PBE run on beta-germanium nitride finished: energy of formation = 0.01 eV/atom; vs measured: Ge3N4 (phase not stated): formation enthalpy -0.0933 eV/atom
PBEsol run on AlGaInP₃ (#44), biaxially strained by +3% in the (001) plane, cell otherwise fixed (remark: doubtful) finished: mean electronic relative permittivity = 10.52, long-wavelength refractive index (mean over directions) = 3.244
PBEsol run on LiCaHSiO4 (P21) finished: energy of formation = -2.58 eV/atom
PBEsol run on MgTe₈Zn₇ (#6), uniaxial [100] strain of +2.4% finished: volume = 28.9 Å³/atom
PBEsol run on Hf₂NbSi₄Ti (#47), (100)-plane biaxial strain: +1.6% finished: density of states within about 0.2 eV of the Fermi level = 0.543 states/eV per atom, energy relative to the unstrained cell = 5.130 meV/atom, mean in-plane stress, positive in tension = 3.249 GPa
optB88-vdW run on rocksalt niobium monocarbide (#225), (001)-plane biaxial strain: +1.6% finished: lowest optical phonon at the zone centre (negative if imaginary) = 457.4 cm⁻¹
r²SCAN run on NiO₈SrV₃ (#166) finished: calculated gap between filled and empty bands at the mesh's k-points, which can be wider than the band gap (0 if under 0.1 eV) = 0.00 eV
r2SCANh run on BST50 (#160), (0001)-plane biaxial strain: -2% finished: calculated band gap = 3.20 eV; vs measured: Ba0.5Sr0.5TiO3 (alloy, Pm-3m): optical gap 3.05 eV (film, spin-coated at 5500 rpm on Si, annealed at 850 C, Tauc plot from reflectance)
PBEsol run on CdCePd (#189) finished: density = 9.136 g/cm³, mean distance to the nearest neighbour = 2.868 Å, lattice constant a = 7.539 Å, lattice constant c = 3.977 Å, mean distance from the Cd site to its 12 nearest neighbours = 3.139 Å; vs measured: a = 7.681 Å
r²SCAN run on TaNbCN (P4/mmm), +3% uniaxial strain along [001] finished: lattice constant a = 3.121 Å, lattice constant c = 4.581 Å, density = 11.16 g/cm³, mean distance to the nearest neighbour = 2.207 Å, shortest distance from Nb to its first shell of neighbours = 2.207 Å, longest distance from Nb to its first shell of neighbours = 2.291 Å
vdW-DF-C09 run on SSe₃Ta₂ (#156) (remark: doubtful: it includes the strain energy of another functional's geometry) finished: energy of formation = -0.94 eV/atom
AM05 run on TaNbB2 (Amm2) finished: density of states within about 0.2 eV of the Fermi level = 0.220 states/eV per atom, mean Fermi velocity = 6.151 10⁵ m/s
r²SCAN run on HfS₄Sn, two-dimensional crystal finished: calculated band gap = 0.65 eV
PBE run on GaInO₆Sc₂ (#146), uniaxial [112̄0] strain of -1.5% finished: volume = 11.7 Å³/atom
PBEsol run on AgAl₃Cu₂ (#10), sheared by +2.25% between the [100] and [010] axes (remark: doubtful) finished: shear stress = 0.716 GPa
SevenNet-l3i5 (machine-learned potential) run on O₇TaY₃ (#65) finished: bulk modulus = 157 GPa